crystal	symmetry	case	theory	remark	result	experiment
SiH3SiH2 adsorbed on Si-terminated CoSi2(111) precovered with 3.6 CO per nm²	-	1.12 nm² cell	rev-vdW-DF2	this method missed its lab check on clean surfaces	formation energy referenced to gas-phase SiH<sub>4</sub> and H<sub>2</sub> -0.66 eV	-
SiH(NMe2)3 adsorbed on bare AlN(10-10)	-	coverage 1.08 per nm², reacted: split into SiC4H13N2 (on Al and N) and C2H6N (on Al), 1 Si-N bond opened	rev-vdW-DF2//r2SCAN+rVV10	not checked against measurements; other products may be lower	adsorption energy with surface reaction, referenced to the gas-phase molecule (exothermic negative) -3.75 eV	-
gas-phase reaction SnCl4(thf) → SnCl4 + THF	-	thf: tetrahydrofuran	ωB97M-V//PBE0-D3(BJ)	not checked against measurements	bond dissociation enthalpy (BDE) at 298 K 54.4 kJ/mol; Gibbs free energy change of the reaction at 298 K and 1 bar 7 kJ/mol; Gibbs free energy change of the reaction at 500 K and 1 bar -26 kJ/mol; Gibbs free energy change of the reaction at 700 K and 1 bar -59 kJ/mol	-
clean Ru(10-10)	-	etch step HBr(g) → Br (on 2 Ru) + H (on 3 Ru) (HBr breaking its H-Br bond), cell area 0.92 nm²	r2SCAN+rVV10	not checked against measurements; no saddle was found; r2SCAN+rVV10's magnetism here may be an artefact	activation energy from the initial state 0.00 eV	-
cassiterite (SnO<sub>2</sub>)	-	Cl incorporated on the O sublattice (ClO)	DD-RSH-CAM + a hydrogenic model with r2SCAN's band mass	the host's gap may be too wide; this method missed its lab check	transition level ε(+1/0) measured from the VBM 4.12 eV; transition level ε(+1/0) measured down from the CBM 0.03 eV	SnO2 (rutile, P42/mnm): defect level below the conduction band 0.12 eV (for Cl, donor)
a-SiO<sub>2</sub> with Si-CH<sub>3</sub> species at an areal density of 4.1 nm⁻²	-	etch step (*O)3Si(CH3) + HF(g) + H2O(g) → (*O)2SiF(CH3) + *OH + H2O(g) (HF breaking the Si-O back bond, with H2O as the proton's relay), reacting Si initially has nearest neighbors O at 1.61, 1.64 and 1.66 Å and C at 1.84 Å and loses its bond to the one at 1.66 Å, 1.45 nm² cell	transition-state theory on HSE06-D3(BJ)//r2SCAN+rVV10 with a ωB97M-V cluster correction	r2SCAN+rVV10 missed its lab check on barriers; may include the release of crowding strain; one patch of a glass that a learned potential made; one site of one small amorphous model	common logarithm of the rate coefficient in s⁻¹ for crossing the barrier from the adsorbed state at 25 °C -7.7; common logarithm of the rate coefficient in s⁻¹ for crossing the barrier from the adsorbed state at 250 °C 0.0; common logarithm of the rate coefficient in s⁻¹ for crossing the barrier from the adsorbed state at 600 °C 4.0	-
CrB-type HfAl	-	-	DFT-PBEsol	-	length of lattice vector a 3.2163 Å; length of lattice vector b 10.7939 Å; lattice parameter c 4.262 Å	a = 3.253, b = 10.831, c = 4.282 Å (quoted from Edshammar, on the paper's own axes)
gaseous IrCp(PH3)⁻	-	anion of: (cyclopentadienyl)(phosphine)iridium	ωB97M-V//ωB97X-D3(BJ)	-	spin multiplicity of the ground state 2	-
metal-insulator-metal stack (monoclinic HfO<sub>2</sub>(010), Mo(110) electrodes, O excess of 5.6 atoms/nm²)	-	mean line of the regular Mo atoms inside the electrode in a stack	PBEsol ΔSCF on r2SCAN geometries	one small model of the interface	Mo 3d5/2 BE (vs. E<sub>F</sub>, calibrated to one measured line) 228.18 eV	-
m-HfO<sub>2</sub>(-111)-supported Ni_4 cluster (bare support)	-	lowest-energy structure found, unreacted with the surface	r2SCAN+rVV10	this method missed its lab check	excess energy per atom relative to the bulk metal 1.66 eV; average binding energy per atom of the supported cluster, free-atom reference (positive = bound) 3.19 eV; binding energy relative to separate adsorbed clusters of 2 and 2 atoms (positive if bound) 1.10 eV	-
NH<sub>2</sub>/OH/NH-terminated amorphous Si<sub>2</sub>N<sub>2</sub>O (1.7, 3.4 and 3.4 groups/nm², respectively)	-	butanethiol adsorbed, 1.18 nm² supercell, gas pressure 10 Pa	transition-state theory on ωB97M-V//r2SCAN+rVV10	not checked against measurements; one patch of a glass that a learned potential made; the slab has a lower form	log10 of the equilibrium fractional coverage of the molecular (non-dissociated) precursor state at 250 °C, ignoring its reactions -6.7	-
cubic SiC	F-43m, cubic	interstitial Frank partial, (111) stacking fault bounded by 1/3⟨111⟩ partials running along ⟨110⟩, minimum-energy core found, arrayed dipoles with a core-to-core spacing of 15 Å	HSE06 on r2SCAN geometries	this method missed its lab check; the cell has little or no gap, so it may not be converged; an electronic state is unsure	topmost filled level over both cores, measured from the top of the bulk valence band, at a bulk gap of 2.23 eV 2.19 eV; E<sub>LUMO</sub> − E<sub>VBM</sub>(bulk), lowest over both cores (bulk E<sub>g</sub> = 2.23 eV) 2.35 eV	-
bare, unpassivated NiSi(010) (space group No. 62, Pnma setting, b shortest)	-	surface Ni atom (bonded to H and 4 Si, and to B of the adsorbate; 0.3 Å above the adsorbate-free surface's top heavy atom; one of 2 alike) beside intact adsorbed B2H6, adsorbed at a surface density of 0.89 × 10¹⁴ per cm²	r2SCAN on r2SCAN+rVV10 geometries	the thin slab distorts; the surface is metastable, as it has a lower form; at best metastable, as a reacted form is lower; a bond of the surface opens	ground-state partial charge on Ni from Bader analysis -0.30 e; Ni Bader charge (core-hole state, incl. hole charge) 0.05 e; spread of the Ni 2p3/2 initial-state shifts across like atoms (highest minus lowest) 0.20 eV	-
interstitial H near the interface of pseudomorphic Si<sub>0.75</sub>Ge<sub>0.25</sub> on Si(001)	-	1.3-Å depth in Si<sub>0.75</sub>Ge<sub>0.25</sub> relative to interface 1, 2 Si first neighbours at q = +1 versus 1 at q = -1	DFT-HSE06	one site in one model; shallow levels aren't counted; its depth differs with its charge	stable defect charge at E<sub>F</sub> − E<sub>V</sub> = 0, with E<sub>V</sub> that of Si<sub>0.75</sub>Ge<sub>0.25</sub> 1 e; favored charge state under n-type-limit conditions, E<sub>F</sub> = E<sub>C</sub> of Si<sub>0.75</sub>Ge<sub>0.25</sub> -1 e	-
gaseous SeI2	-	name: selenium diiodide	ωB97X-D3(BJ)	-	center-to-ligand Se-I separation 2.475 Å; I–Se–I interatomic angle 101 °	-
surface reaction CH<sub>2</sub>C(C)NH<sub>2</sub>(ads) → CH<sub>2</sub>CC(ads) + NH<sub>2</sub>(ads) on Mo/N-terminated β-Mo<sub>2</sub>N(001)	-	-	optB88-vdW//rev-vdW-DF2	not checked against measurements; the program warned about an electronic state	reaction energy with each species adsorbed separately -0.39 eV	-
diamond cubic Si	Fd-3m	Ga migration by the vacancy mechanism, path: the lowest for long-range travel, on Si's site, paired with a vacancy of Si, charge -1	DFT-r2SCAN	-	activation energy for migration 1.18 eV	-
oxygen vacancy near the a-HfO<sub>2</sub>/a-In<sub>3</sub>GaZn<sub>2</sub>O<sub>8</sub> interface	-	2.5 Å from interface 1 in a-In<sub>3</sub>GaZn<sub>2</sub>O<sub>8</sub>, coordinated by 3 In and 1 Zn, E<sub>F</sub> at the a-In<sub>3</sub>GaZn<sub>2</sub>O<sub>8</sub> VBM, chemical potential referenced to O<sub>2</sub> molecules	DFT-r2SCAN	one site in one model; not checked against measurements	ΔE<sub>f</sub>, charge state +1 2.38 eV; ΔE<sub>f</sub>, charge state 0 3.67 eV	-
gas-phase reaction ScF3 + NH3 → ScF2(NH2) + HF	-	-	r2SCAN-D4//PBE0-D3(BJ)	not checked against measurements	reaction enthalpy ΔH<sub>r</sub> at T = 298 K 119.3 kJ/mol	-
gaseous ZrCp(NH2)	-	name: amido(cyclopentadienyl)zirconium	B2GP-PLYP-D3(BJ)//ωB97X-D3(BJ)	not checked against measurements	vertical IE 5.74 eV; ionization energy (adiabatic) 5.72 eV; vertical electron affinity 0.16 eV	-
Al(C<sub>2</sub>H<sub>5</sub>)Br* → AlBr* + C<sub>2</sub>H<sub>5</sub>* on Al-terminated Al<sub>3</sub>Ti(110)	-	-	harmonic transition-state theory on rev-vdW-DF2	this method missed its lab check on barriers	lg(k<sub>fwd</sub>/s⁻¹) at 200 °C 7.9; lg(k<sub>fwd</sub>/s⁻¹) at 300 °C 8.7; lg(k<sub>fwd</sub>/s⁻¹) at 400 °C 9.2; log10 of the site-normalized backward rate constant in s⁻¹ at unit coverages, 300 °C 12.5	-
polar orthorhombic (Pca21) Hf<sub>0.5</sub>Zr<sub>0.5</sub>O<sub>2</sub> with Ce on 12.5% of the cation sites	-	no applied stress, one SQS realization with cell contents Hf<sub>14</sub>Zr<sub>14</sub>Ce<sub>4</sub>O<sub>64</sub>	r2SCAN+rVV10	-	mean Z* of Ce 5.53 e; mean Z* of Hf 5.31 e; mean Z* of Zr 5.39 e; mean Z* of O -2.69 e	-
wurtzite ZnO	-	Na interstitial defect (Na<sub>i</sub>), μ<sub>i</sub> = μ<sub>i</sub>(pure element) for every species	DFT-HSE06	a lower state may be missing; not checked against measurements	defect formation energy with E<sub>F</sub> halfway between the VBM and CBM 0.18 eV; thermodynamically stable charge state at E<sub>F</sub> = E<sub>VBM</sub> + E<sub>g</sub>/2 1 e; formation energy at the VBM for charge state +1 -1.10 eV	-
gas-phase reaction Ge(NEt2)2 → GeH(NEt2) + EtN=CHMe	-	-	transition-state theory on PBE0-D3(BJ)	not checked against measurements	log10 of the first-order rate coefficient at the high-pressure limit, in s⁻¹, at 200 °C -1.1; log10 of the first-order rate coefficient at the high-pressure limit, in s⁻¹, at 300 °C 1.5; log10 of the first-order rate coefficient at the high-pressure limit, in s⁻¹, at 400 °C 3.3	-